Calculated properties

Within DFT-r2SCAN, KAcO2 (#15) is found to have an atomic volume of 19.7 Å³ per atom. Li6Zr4S11 (C2/m) was studied in DFT-r2SCAN, where its atomic volume equals 19.1 Å³ per atom. Within DFT-r2SCAN, LaNi2H4 (#191) is found to have an atomic volume of 10.0 Å³ per atom. Na3Y(BO3)2 (#14) was studied in DFT-r2SCAN, where its atomic volume equals 11.9 Å³ per atom. Within r²SCAN+rVV10, CsYTe2 (#160) is found to have an atomic volume of 39.0 Å³ per atom. PtGa4 (#229) was studied in DFT-r2SCAN, where its atomic volume equals 19.6 Å³ per atom. In the lab, Sr3Ge2N2 (P21/m) shows a volume of 22.34 Å³/atom (diffraction). Within DFT-r2SCAN, Sr3Ge2N2 (#11) is found to have an atomic volume of 22.3 Å³ per atom. Experiment gives LuAlB4 (Cmmm) a volume of 9.88 Å³/atom (298 K, diffraction). Within DFT-r2SCAN, beta-LuAlB4 is found to have an atomic volume of 9.8 Å³ per atom. Cs2NaBi (#216) was studied in r²SCAN+rVV10, where its atomic volume equals 41.5 Å³ per atom. Within DFT-r2SCAN, Zr3Cd2 (#139) is found to have an atomic volume of 22.0 Å³ per atom. Within DFT-r2SCAN, Hg2Nb2O7 (Fd-3m) is found to have an atomic volume of 13.1 Å³ per atom. Measurements on Ti2Pd (I4/mmm) find a volume of 16.00 Å³/atom (diffraction). Within DFT-r2SCAN, C11b Ti2Pd is found to have an atomic volume of 15.9 Å³ per atom. C2N4S2 (#12) was studied in HSE06+D3, where its atomic volume equals 15.2 Å³ per atom. Li7BaZn4 (#164) was studied in DFT-r2SCAN, where its atomic volume equals 20.2 Å³ per atom. Cs3Cu4Se4 (#6) was studied in r²SCAN+rVV10, where its atomic volume equals 28.5 Å³ per atom. MgHgIn (I4mm) was studied in DFT-r2SCAN, where its atomic volume equals 22.6 Å³ per atom. BaSrBr4 (#26) was studied in r²SCAN+rVV10, where its atomic volume equals 31.8 Å³ per atom. KMo2SbO8 (#2) was studied in DFT-r2SCAN, where its atomic volume equals 15.5 Å³ per atom. Within DFT-PBEsol, Mo5NiGe2 (#140) is found to have an atomic volume of 14.3 Å³ per atom. NbMoO5(OH) (P21) was studied in DFT-r2SCAN, where its atomic volume equals 12.3 Å³ per atom. Cu2CoRhO4 (#164) was studied in DFT-r2SCAN, where its atomic volume equals 10.7 Å³ per atom. Within HSE06+D3, InAlS3 (#9) is found to have an atomic volume of 22.7 Å³ per atom. Within DFT-PBEsol, ScBi (#194) is found to have an atomic volume of 26.5 Å³ per atom. When H2O (Cmc21) is measured, the volume is 10.72 Å³/atom (diffraction). Within rev-vdW-DF2, ice XI (H2O) is found to have an atomic volume of 10.0 Å³ per atom. PaGeAs (#129) was studied in DFT-r2SCAN, where its atomic volume equals 21.8 Å³ per atom. LaNiF7 (#149) was studied in r²SCAN+U, where its atomic volume equals 16.3 Å³ per atom. Within r²SCAN+D4, NH4GaF3 (Fm-3m) is found to have an atomic volume of 9.4 Å³ per atom. KAg (#225) was studied in DFT-HSE06, where its atomic volume equals 44.6 Å³ per atom. Tl2(C3H6)(B12H12) (#146) was studied in r²SCAN+rVV10, where its atomic volume equals 9.3 Å³ per atom. Ni3InSnSe2 (R-3m) was studied in DFT-r2SCAN, where its atomic volume equals 17.1 Å³ per atom. Within DFT-r2SCAN, KOs2Si2 (#139) is found to have an atomic volume of 18.6 Å³ per atom. SrCu2GeSe4 (Ama2) was studied in DFT-HSE06, where its atomic volume equals 24.1 Å³ per atom.